Simulation summary

crystal; space group; system; theory; remark; result; experiment
Ta2Ga; P6_3/mmc, no. 194; -; DFT-LDA; -; density of states within about 0.2 eV of the Fermi level 0.720 states/eV per atom; -
BaMgSi; P4/nmm, no. 129; -; AM05; -; density of states within about 0.2 eV of the Fermi level 0.113 states/eV per atom; -
Sc3NiCu2; Cmmm, no. 65; at 8 GPa; DFT-LDA; -; density of states within about 0.2 eV of the Fermi level 0.684 states/eV per atom; -
TiW; Imma; -; rVV10; -; "density of states within about 0.2 eV of the Fermi level 1.223 states/eV per atom; mean Fermi velocity 3.336 10⁵ m/s"; -
Ti4Si3Pt; Cmmm, no. 65; -; DFT (PBEsol); doubtful: it relaxed to a cell whose proportions differ from the given one's by over 8%; "density of states within about 0.2 eV of the Fermi level 0.658 states/eV per atom; shear modulus (Hill average) 77.46 GPa; Young's modulus (Hill average) 201.8 GPa; Poisson's ratio (Hill average) 0.302; longitudinal speed of sound in a polycrystal 6.309 km/s; transverse speed of sound in a polycrystal 3.357 km/s"; -
NbMoPtAl5; Pmm2; -; rMS-RPBEl; -; density of states within about 0.2 eV of the Fermi level 0.425 states/eV per atom; -
Ba3Mg2Zn; P4/mmm, no. 123; -; DFT (PBEsol); -; "density of states within about 0.2 eV of the Fermi level 0.852 states/eV per atom; shear modulus (Hill average) 12.68 GPa; Young's modulus (Hill average) 31.25 GPa; elastic constant C11 29.56 GPa; elastic constant C12 12.76 GPa; elastic constant C13 15.76 GPa"; -
Ti4MoRu3; P4/mmm, no. 123; -; HSE06 hybrid DFT; -; density of states within about 0.2 eV of the Fermi level 0.434 states/eV per atom; -
MoSnS2Se2; Pm, no. 6; -; r2SCAN meta-GGA; -; density of states within about 0.2 eV of the Fermi level 0.289 states/eV per atom; -
Au3SF2; Immm, no. 71; +2.4% uniaxial strain along [100]; DFT-LDA; -; density of states within about 0.2 eV of the Fermi level 0.256 states/eV per atom; -
Lu2PtAg; P4/mmm, no. 123; -; HISS; -; "density of states within about 0.2 eV of the Fermi level 0.439 states/eV per atom; mean Fermi velocity 8.118 10⁵ m/s"; -
TaFePtPd; I-4m2, no. 119; -; HSE06 hybrid DFT; -; "density of states within about 0.2 eV of the Fermi level 0.376 states/eV per atom; spin polarisation near the Fermi level -21.32 %; largest spin moment on one atom 2.931 μB"; -
SFWO (Sr2FeWO6); Fm-3m, no. 225; -; DFT (PBEsol); -; "density of states within about 0.2 eV of the Fermi level 0.190 states/eV per atom; spin polarisation near the Fermi level -99.99 %; largest spin moment on one atom 3.574 μB"; Sr2FeWO6 (P21/c): ordered moment = 3.86 μB (for Fe, 10 K, neutron powder diffraction)
Sc2TeS; R3m, no. 160; -1% biaxial strain in the (11-20) plane; r2SCAN meta-GGA; doubtful: the average over energy may be far from the value at the Fermi level itself, and can even change the other way; density of states within about 0.2 eV of the Fermi level 0.206 states/eV per atom; -
FeCu2Ga4; I4/mmm, no. 139; -1% biaxial strain in the (100) plane; SG4; -; "density of states within about 0.2 eV of the Fermi level 0.476 states/eV per atom; energy relative to the unstrained cell 2.376 meV/atom; mean in-plane stress, positive in tension -2.654 GPa"; -
CeFeGe3; I4mm, no. 107; at 5 GPa; DFT-LDA; doubtful: the average over energy may be far from the value at the Fermi level itself, and can even change the other way; density of states within about 0.2 eV of the Fermi level 0.957 states/eV per atom; -